DFT results

Formula & Space group & Case & measured & Theory & Result \\
\hline
Ti$_6$AgSn & P-6m2 & 119Sn Mössbauer spectroscopy & - & r²SCAN & chemical isomer shift of tin relative to SnO$_2$ or CaSnO$_3$ 1.49 mm/s; tin quadrupole splitting Δ 0.12 mm/s; principal component of the electric field gradient at the tin site 1.25 ×10²¹ V/m²; (V$_{xx}$ − V$_{yy}$)/V$_{zz}$ at the Sn site 0.99 \\
Ca$_2$Mg$_2$Cu & Ibam & - & - & r²SCAN & reflectivity at 450 nm 73 %; reflectivity at 550 nm 78 %; reflectivity at 633 nm 81 %; reflectivity at 650 nm 81 % \\
C12H9I2N3Pb & Cc & - & - & r2SCAN+rVV10 & average partial charge on lead by Bader partitioning 1.13 e; average partial charge on carbon by Bader partitioning 0.22 e; average partial charge on nitrogen by Bader partitioning -1.33 e; average partial charge on hydrogen by Bader partitioning 0.16 e; average partial charge on iodine by Bader partitioning -0.60 e \\
LaMgAg & P-62m & - & - & r²SCAN & bulk resistivity times mean free path along the axis where the product is largest 21.8 ×10⁻¹⁶ Ω m² \\
Ba$_2$FeTeO$_6$ & I4/mmm & - & - & r2SCAN+U & principal component of the electric field gradient at the barium site -0.128 ×10²¹ V/m²; (V$_{xx}$ − V$_{yy}$)/V$_{zz}$ at the Ba site 0.00; size of the Ba NMR quadrupolar coupling C$_Q$ 0.728 MHz; highest Ba NQR frequency 0.364 MHz; principal component of the electric field gradient at the iron site 15.2 ×10²¹ V/m²; (V$_{xx}$ − V$_{yy}$)/V$_{zz}$ at the Fe site 0.00 \\
Ni3SnSe4 & C2 & - & - & r²SCAN & computed band gap E$_g$ 0.00 eV \\
RhHf$_2$N$_2$ & I4/mmm & - & - & r²SCAN & average interband contribution to Im(ε) in the 800–2500 nm range 4.5 \\
trirutile MnSb$_2$O$_6$ & - & - & MnSb2O6 (P321): band gap = 1.78 eV (nanostructure, photoacoustic spectroscopy) & HSE & computed lowest direct bandgap 0.96 eV; computed E$_g$ (with SOC) 0.97 eV \\
RbAgFe$_2$Cl$_8$ & C2/m & - & - & r2SCAN+U+rVV10 & mean Fe spin moment together with the spin it induces in its surroundings 5 μ_B \\
Ca$_2$RhAuN & P4/mmm & - & - & r²SCAN & L* 83; a* -3; color parameter b* 5; C*$_{ab}$ 6 \\
Ca$_5$VN$_5$ & Pbcm & - & - & r²SCAN & rigidity modulus 55.5 GPa; Young's modulus 141 GPa; Poisson's ratio (μ) 0.27; density ρ 3.18 g cm⁻³; bulk modulus B 101 GPa; universal elastic anisotropy index 0.18 \\
CsLiGa$_2$H$_8$ & R-3 & - & - & r2SCAN + SOC & spin-splitting energy ΔE (VB) 0.00 meV; valence-band spin-splitting coefficient α 0.00 eV Å; conduction-band spin splitting 0.00 meV; conduction-band spin-splitting coefficient α 0.00 eV Å \\
LaRuGa & P4/nmm & - & - & r²SCAN & average interband contribution to Im(ε) in the 800–2500 nm range 28 \\
AlCrGeO$_6$ & P4$_2$nm & - & - & r2SCAN+U & size of the Cr NMR quadrupolar coupling C$_Q$ 29.5 MHz; highest Cr NQR frequency 15.0 MHz; principal component of the electric field gradient at the germanium site -1.67 ×10²¹ V/m²; (V$_{xx}$ − V$_{yy}$)/V$_{zz}$ at the Ge site 0.36; size of the Ge NMR quadrupolar coupling C$_Q$ 7.90 MHz; highest Ge NQR frequency 1.30 MHz \\
La$_3$CoSi$_2$ & Pnma & - & - & HSE & computed band gap E$_g$ 0.00 eV \\
Ag$_2$CuSiS$_4$ & I-4 & - & - & r²SCAN & band center ε_3p − E$_F$ of occupied S states -3.42 eV \\
hcp Ru & - & - & - & r²SCAN & ε$_2$^inter(0.5 eV) 24; ε$_2$^inter(0.75 eV) 27; ε$_2$^inter(1 eV) 43; ε$_2$^inter(1.25 eV) 29; ε$_2$^inter(1.5 eV) 35; ε$_2$^inter(2 eV) 58 \\
HfTa3Co2 & Fmm2 & - & - & r²SCAN & hafnium 5d occupation number per atom 3.2; band center ε_5d − E$_F$ of occupied Hf states -2.22 eV; tantalum 5d occupation number per atom 4.0; band center ε_5d − E$_F$ of occupied Ta states -2.13 eV; cobalt 3d occupation number per atom 7.9; band center ε_3d − E$_F$ of occupied Co states -2.11 eV \\
LaMnCuP$_2$ & I-4m2 & - & - & r²SCAN & principal component of the electric field gradient at the lanthanum site 1.19 ×10²¹ V/m²; (V$_{xx}$ − V$_{yy}$)/V$_{zz}$ at the La site 0.06; size of the La NMR quadrupolar coupling C$_Q$ 5.93 MHz; highest La NQR frequency 1.27 MHz; principal component of the electric field gradient at the manganese site 0.89 ×10²¹ V/m²; (V$_{xx}$ − V$_{yy}$)/V$_{zz}$ at the Mn site 0.07 \\
Ba$_3$Pd$_2$Bi$_7$ & Cmmm & - & - & r2SCAN+rVV10 & barium 5p occupation number per atom 6.0; band center ε_5p − E$_F$ of occupied Ba states -14.06 eV; palladium 4d occupation number per atom 9.4; band center ε_4d − E$_F$ of occupied Pd states -3.26 eV; bismuth 6s occupation number per atom 1.9; band center ε_6s − E$_F$ of occupied Bi states -10.98 eV \\
Cs$_2$Ag$_2$PuTe$_4$ & C2/m & - & - & r2SCAN+rVV10 & electron effective mass m$_n$* (density of states) 5.4 m_0; effective density of states at the conduction band edge at 300 K 3.2e+20 per cm³; E(next same-spin CB) − E(lowest CB) 0.00 eV; m$_h$* 1.3 m_0; valence-band density-of-states effective mass 2.8 m_0; effective density of states in the valence band at 300 K 1.2e+20 per cm³ \\
HfFe$_4$Au & F-43m & - & - & r²SCAN & ε′(633 nm) -5.0; ε″(633 nm) 26 \\
CaCoRhAs2 & I-4m2 & - & - & r²SCAN & principal component of the electric field gradient at the calcium site -0.87 ×10²¹ V/m²; (V$_{xx}$ − V$_{yy}$)/V$_{zz}$ at the Ca site 0.09; size of the Ca NMR quadrupolar coupling C$_Q$ 0.858 MHz; highest Ca NQR frequency 0.184 MHz; principal component of the electric field gradient at the cobalt site -0.39 ×10²¹ V/m²; (V$_{xx}$ − V$_{yy}$)/V$_{zz}$ at the Co site 0.06 \\
Li$_4$SiSe$_4$ & Cmcm & - & - & r²SCAN & effective electron mass in the c direction 0.38 m_0; electron effective mass m$_e$* along the a direction 0.50 m_0; electron effective mass along [010] 3.5 m_0 \\